| Compound | Space group | System | Method | Remark | Result | observed |
|---|---|---|---|---|---|---|
| ZrGeO4 (zirconium germanate) | Cmmm | - | PBEsol | - | hole eff. mass (directional harmonic avg.) 1.691 mₑ; polycrystalline shear modulus in the Voigt-Reuss-Hill approximation 107.0 GPa; Hill-averaged Young's modulus 275.9 GPa; Poisson's ratio (Voigt–Reuss–Hill average) 0.289; aggregate compressional wave velocity VP 7.978 km/s | - |
| LaLuO3 | Pnma | +2% biaxial strain in the (001) plane | ωB97X | - | calculated energy gap 11.34 eV | LaLuO3 (Pnma): optical gap 5.6 eV (at an unstated temperature, on a single crystal) |
| BaLuO6Br | P312 | - | PBEsol | doubtful | hole eff. mass (directional harmonic avg.) 4.152 mₑ | - |
| FeIn3 | P42/mnm | - | HISS | doubtful: a missing or small moment may come from starting with too little spin, or none | calculated min. direct gap 0.692 eV | - |
| Hf3MoRu2 | P4/mmm | - | PBEsol | - | B0 199 GPa | - |
| Lu2PbI2 | R-3m | -2.25% biaxial strain in (0001), no Poisson relaxation | HSE06+D3(BJ) | doubtful: the gap is so narrow that the bands may be crossed or inverted | calculated energy gap 0.05 eV | - |
| VFe2 | Immm | - | r2SCAN+SOC | doubtful | net magnetization 1.13 Bohr magnetons per atom | - |
| Ti2CN | Pnnm | at the lattice parameters of Zr2CN | PBEsol+DMFT | - | maximum long-time d-shell magnetic moment in the paramagnetic phase 0.072 Bohr magnetons; instantaneous d-shell moment (maximum over sites) 1.485 Bohr magnetons; quasiparticle mass renormalization 1.167 | - |
| Ti4Cd3 | P6/mmm | at the lattice parameters of Ti4In3 | PBEsol | - | net magnetization 0.15 Bohr magnetons per atom | - |
| TiMoS4 | R3m | - | rVV10 | - | formation energy from the elements -1.12 eV atom⁻¹ | - |
| Be5Ti | P6/mmm | - | SevenNet-l3i5 (machine-learned potential) | - | minimum optical phonon frequency ω_min at the Γ point (imaginary modes negative) 260.1 cm⁻¹ | - |
| KNbF6 (potassium hexafluoroniobate) | Fm-3m | - | vdW-DF | - | formation energy from the elements -3.43 eV atom⁻¹ | - |
| vacancy-ordered double perovskite rubidium hexabromostannate | - | (001) plane strained biaxially by +2.25% | PET-MAD-S 1.6 (machine-learned potential) | - | strain energy per atom 1.151 meV/atom; ⟨σ∥⟩ (tension positive) 0.257 GPa | - |
| YMnCo4 | F-43m | - | PBEsol | - | formation energy from the elements -0.04 eV atom⁻¹ | - |
| CeHI2 | P63/mmc | - | SCAN+rVV10 | - | net magnetization 0.25 Bohr magnetons per atom | - |
| MgLa2SiO6 | R-3 | - | r2SCAN | - | unit-cell parameter a 5.399 Å; lattice parameter c 13.14 Å; ρ_calc 6.399 g cm⁻³; average nearest-neighbor distance ⟨dNN⟩ 1.961 Å | - |